{"formula": "RbC8", "sg": "Fddd", "xc": "PBE", "volume [Å³/atom]": 13.7}
{"formula": "trigonal ordered WS0.75Se1.25", "sg": "#156", "case": "(0001) biaxial strain, ε = -1%", "xc": "r2SCAN+D3(BJ)", "volume [Å³/atom]": 19.2}
{"formula": "NaLaZr2O6", "sg": "Amm2", "xc": "PBEsol", "density [g/cm³]": 5.264, "mean distance to the nearest neighbour [Å]": 2.127, "lattice constant a [Å]": 8.284, "lattice constant b [Å]": 5.752, "lattice constant c [Å]": 5.831, "mean distance from the Zr site to its 6 nearest neighbours [Å]": 2.074}
{"formula": "monoclinic AlBP2", "sg": "#6", "case": "-1% uniaxial strain parallel to [001]", "xc": "PBE", "longest distance from B to its first shell of neighbours [Å]": 2.213, "mean transverse strain [%]": 0.200}
{"formula": "trigonal ReMoWS9", "sg": "#156", "xc": "r²SCAN", "formation energy [eV/atom]": 0.00}
{"formula": "monoclinic ScInSi2O7", "sg": "#15", "xc": "r2SCAN+rVV10", "remark": "doubtful: it includes the strain energy of another functional's geometry", "energy relative to the C2 order [meV/atom]": 0.440}
{"formula": "trigonal Ta2Mo4CN5", "sg": "#156", "case": "(0001) biaxial strain, ε = +2%", "xc": "MACE-MPA-0 (machine-learned potential)", "energy relative to the unstrained cell [meV/atom]": 14.64, "mean in-plane stress, positive in tension [GPa]": 10.60}
{"formula": "In", "sg": "Fm-3m", "xc": "WC", "volume [Å³/atom]": 26.1, "experiment": "In (I4/mmm): volume 26.02 Å³/atom (diffraction)"}
{"formula": "trigonal Hg2ZnSTe2", "sg": "#156", "xc": "PBE", "density [g/cm³]": 6.704, "mean distance to the nearest neighbour [Å]": 2.677, "lattice constant a [Å]": 4.430, "lattice constant c [Å]": 10.99, "mean distance from the Hg site to its 4 nearest neighbours [Å]": 2.789}
{"formula": "rhombohedral Al5BN6", "sg": "#146", "xc": "r²SCAN", "volume [Å³/atom]": 9.6}
{"formula": "hexagonal NaSnP", "sg": "#186", "case": "+3% equibiaxial strain in (10-10), other strain components zero", "xc": "AM05", "hole mass (harmonic mean over directions) [m_e]": 0.472, "energy relative to the unstrained cell [meV/atom]": 8.858, "mean in-plane stress, positive in tension [GPa]": 1.931}
{"formula": "orthorhombic ordered MoS1.5Te0.5", "sg": "#44", "case": "(010) biaxial strain, ε = +0.75%", "xc": "PBE+D3(BJ)", "energy relative to the unstrained cell [meV/atom]": 1.379, "mean in-plane stress, positive in tension [GPa]": 1.703}
{"formula": "orthorhombic ordered Hf0.5Ti0.5WO4", "sg": "#47", "xc": "PET-OMat-S (machine-learned potential)", "remark": "doubtful: it relaxed to a cell whose proportions differ from the given one's by over 8%", "lowest optical phonon at the zone centre (negative if imaginary) [cm⁻¹]": -318.8}
{"formula": "cubic CaMgFeH6", "sg": "#216", "xc": "PBEsol", "remark": "without LO-TO splitting", "highest zone-center phonon frequency [cm-1]": 1812}
{"formula": "monoclinic V2O5 (vanadium(V) oxide)", "sg": "#15", "case": "lattice parameters set to Nb2O5 values", "xc": "LDA", "hole mass (harmonic mean over directions) [m_e]": 2.188}
{"formula": "NaCl-type yttrium monoselenide", "case": "+2.4% equibiaxial strain in (001), other strain components zero", "xc": "MACE-MPA-0 (machine-learned potential)", "remark": "without LO-TO splitting", "highest zone-center phonon frequency [cm-1]": 169}
{"formula": "orthorhombic platinum silicide", "case": "uniaxial strain ∥ [010]: +2%, transverse dimensions constant", "xc": "PBE", "density of states within about 0.2 eV of the Fermi level [states/eV per atom]": 0.240, "energy relative to the unstrained cell [meV/atom]": 4.809, "uniaxial stress, positive in tension [GPa]": 4.902}
{"formula": "GaSb (gallium antimonide)", "xc": "PET-MAD-S 1.6+D3(BJ) (machine-learned potential)", "bulk modulus [GPa]": 51, "experiment": "bulk modulus 56.35 GPa (298 K, ultrasonic wave velocities)"}
{"formula": "eta-phase W3Co3C", "xc": "PBE", "lattice constant a [Å]": 11.06, "experiment": "a = 11.01 Å (E9_3)"}
{"formula": "tetragonal Zr2N2O", "sg": "#139", "xc": "MACE-MPA-0 (machine-learned potential)", "volume [Å³/atom]": 18.3}
{"formula": "cubic ordered BaZr0.5Ti0.5O3", "sg": "#225", "case": "relaxed from R3m", "xc": "WC", "volume [Å³/atom]": 13.6}
{"formula": "tetragonal Ti3Si5C8", "sg": "#81", "xc": "r²SCAN", "formation energy [eV/atom]": -0.23}
{"formula": "tetragonal ordered PbZr0.5Ti0.5O3", "sg": "#99", "xc": "HSE06", "computed smallest direct gap [eV]": 3.421}
{"formula": "monoclinic SrBiO3", "xc": "r²SCAN", "volume [Å³/atom]": 15.6, "experiment": "volume 15.38 Å³/atom (diffraction)"}
{"formula": "InSe (indium monoselenide)", "case": "2D slab, -2% in-plane biaxial strain", "xc": "PBE", "remark": "without LO-TO splitting", "highest zone-center phonon frequency [cm-1]": 223}
{"formula": "CsCl-type AlRh", "case": "lattice parameters set to FeRh values", "xc": "optB88-vdW", "remark": "doubtful", "density of states within about 0.2 eV of the Fermi level [states/eV per atom]": 0.284}
{"formula": "cubic cerium dioxide", "case": "(111) biaxial strain, ε = -2%", "xc": "PBEsol", "lowest optical phonon at the zone centre (negative if imaginary) [cm⁻¹]": 281.4, "mean electronic relative permittivity": 7.712, "long-wavelength refractive index (mean over directions)": 2.777, "birefringence (extraordinary less ordinary index)": -0.088, "experiment": "unstrained CeO2 (Fm-3m): refractive index 2.18 (at 550 nm); unstrained CeO2 (fluorite, Fm-3m): electronic permittivity 5.31"}
{"formula": "rutile tin dioxide", "case": "+3.6% shear, axes [001] and [100]", "xc": "PBEsol", "lowest optical phonon at the zone centre (negative if imaginary) [cm⁻¹]": 102.0}
{"formula": "hexagonal MnB2 (manganese diboride)", "sg": "#191", "xc": "r²SCAN", "remark": "not the ground state", "net magnetic moment [μB/atom]": 0.69, "experiment": "saturation moment per atom 0.0833 μB (AlB2 type, bulk magnetic measurements)"}
{"formula": "triclinic Al5GaAs4Sb2", "sg": "#1", "case": "(100) biaxial strain, ε = +2%", "xc": "CHGNet 0.3.0 (machine-learned potential)", "volume [Å³/atom]": 25.7}
{"formula": "rhombohedral PtAu", "sg": "#166", "xc": "EAM (force field)", "shear modulus (Hill average) [GPa]": 45.51, "Young's modulus (Hill average) [GPa]": 125.7, "elastic constant C11 [GPa]": 239.6, "elastic constant C12 [GPa]": 130.4, "elastic constant C13 [GPa]": 138.2, "elastic constant C33 [GPa]": 295.5}
{"formula": "rhombohedral ordered Ge0.5Si0.5O2", "sg": "#166", "xc": "WC", "remark": "doubtful: it includes the strain energy of another functional's geometry", "formation energy [eV/atom]": -2.10}